We ran PET-OMat-S (machine-learned potential) on Ti2W3 (C2/m) and found that its volume is 16.2 A^3/atom.
We ran DFT (PBEsol) on Mg2SiGeO6 (R3) (+1.5% biaxial strain in the (0001) plane) and found that its calculated band gap is 4.55 eV.
When TiPtIr2Si4 (Pm) (-3% uniaxial strain along [001]) is calculated with PET-MAD-S 1.6 (machine-learned potential), the volume is 14.9 A^3/atom.
We ran GLLB-SC on Sn4S5Se3 (P3m1) and found that its hole eff. mass (directional harmonic avg.) is 0.621 m0.
When Ti2TaNbN4 (R3m) (-1.6% biaxial strain in the (0001) plane) is calculated with r2SCAN meta-GGA, the unit-cell parameter a is 2.994 Å, the lattice parameter c is 30.86 Å, the crystal density is 8.852 g/cm^3, the average nearest-neighbor distance is 2.134 Å, the smallest first-neighbour distance of tantalum is 2.174 Å and the first-shell Ta bond distance (max.) is 2.180 Å.
We ran r2SCAN meta-GGA on LiMg2Tl (Fm-3m) and found that its volume is 20.4 A^3/atom. Experiment gives LiMg2Tl (Fm-3m) a volume of 19.97 Å³/atom (diffraction).
When B2NP (P3m1) (+2% biaxial strain in the (11-20) plane, other dimensions held) is calculated with DFT-LDA (remark: without LO-TO splitting), the top zone-centre optical mode is 936 1/cm.
When LaYAl2O6 (I-42m) (-1.5% biaxial strain in the (001) plane, other dimensions held) is calculated with DFT (PBEsol), the hole eff. mass (directional harmonic avg.) is 1.027 m0, the E_strained − E_unstrained is 7.374 meV/atom and the average in-plane stress (σ_xx + σ_yy)/2 (tensile > 0) is -7.463 GPa.
We ran rev-vdW-DF2 on Sn2SSe (Pmn21) (+0.5% uniaxial strain along [001]) and found that its volume is 26.1 A^3/atom.
We ran DFT (PBEsol) on SrCoNO2 (P4/mmm) (remark: doubtful) and found that its degree of spin polarisation around E_F is -38.54 % and its largest local spin magnetic moment μ_spin is 0.385 μB.
When Sr2Ti2Sb2OF2 (I4/mmm) (+1.5% biaxial strain in the (001) plane) is calculated with DFT (PBE), the lattice strain perpendicular to the (001) planes is -1.653 %.
When cubic perovskite CaSnO3 is calculated with HSE06@PBE, the calculated band gap is 3.53 eV. Measurements on CaSnO3 (Pnma) find an optical gap of 4.44 eV (at an unstated temperature).
We ran HSEsol on Sc3InN4 (C2/m) and found that its calculated smallest valence-to-conduction band gap at the same k-point is 2.385 eV.
We ran PET-OMat-S (machine-learned potential) on HfZr2TiSi4 (Pm) (+1% uniaxial strain along [001]) and found that its volume is 17.0 A^3/atom.
When La2RuTiO6 (Fm-3m) is calculated with PBE0, the calculated band gap is 1.81 eV.
We ran HSE06@PBE on Bi2STe2 (R3m) (at 4.5 GPa) and found that its calculated band gap is 0.79 eV. When Bi2STe2 (R-3m) at ambient pressure is measured, the band gap is 0.22 eV (polycrystal, from the Seebeck coefficient against temperature).
We ran DFT (PBE) on a 2D slab of Bi3SbS3Te3 (+1% biaxial strain in its plane) and found that its E_strained − E_unstrained is 1.474 meV/atom and its avg. in-plane σ_2D (tension > 0) is 0.792 N/m.
We ran PW91 on B2 ZrOs and found that its volume is 17.7 A^3/atom. In the lab, it shows a volume of 17.37 Å³/atom (diffraction).
We ran DFT (PBE) on gamma-CuI (F-43m) (-1% biaxial strain in the (111) plane) and found that its hole eff. mass (directional harmonic avg.) is 0.447 m0, its E_strained − E_unstrained is 1.357 meV/atom and its average in-plane stress (σ_xx + σ_yy)/2 (tensile > 0) is -0.738 GPa. Experimentally, unstrained CuI (γ, F-43m) has a hole mass of 1.4 m_e.
We ran r²SCAN+D3(BJ) on MgCdGe2O6 (R3) (remark: doubtful: it includes the strain energy of another functional's geometry) and found that its enthalpy of formation is -2.04 eV/atom.
We ran DFT-LDA on ZnGeN2 (P21/c) (+2% uniaxial strain along [100]) and found that its CBM effective mass is 0.21 m0.
We ran DFT (PBE) on Cr3Si-type Mo3Si and found that its crystal density is 8.874 g/cm^3, its average nearest-neighbor distance is 2.527 Å, its unit-cell parameter a is 4.908 Å and its average distance from the Mo site to its 14 nearest neighbors is 2.852 Å. In the lab, Mo3Si (Pm-3n) shows a density of 8.97 g/cm³ (cubic, theoretical density) and a = 4.889 Å (diffraction).
We ran DFT (PBE) on ZrW3Si2Ge2 (Pmm2) (remark: doubtful: it includes the strain energy of another functional's geometry) and found that its enthalpy of formation is -0.01 eV/atom.
We ran HSEsol on InAlBN3 (P3m1) (on the lattice of GaAlBN3) and found that its calculated band gap is 2.77 eV.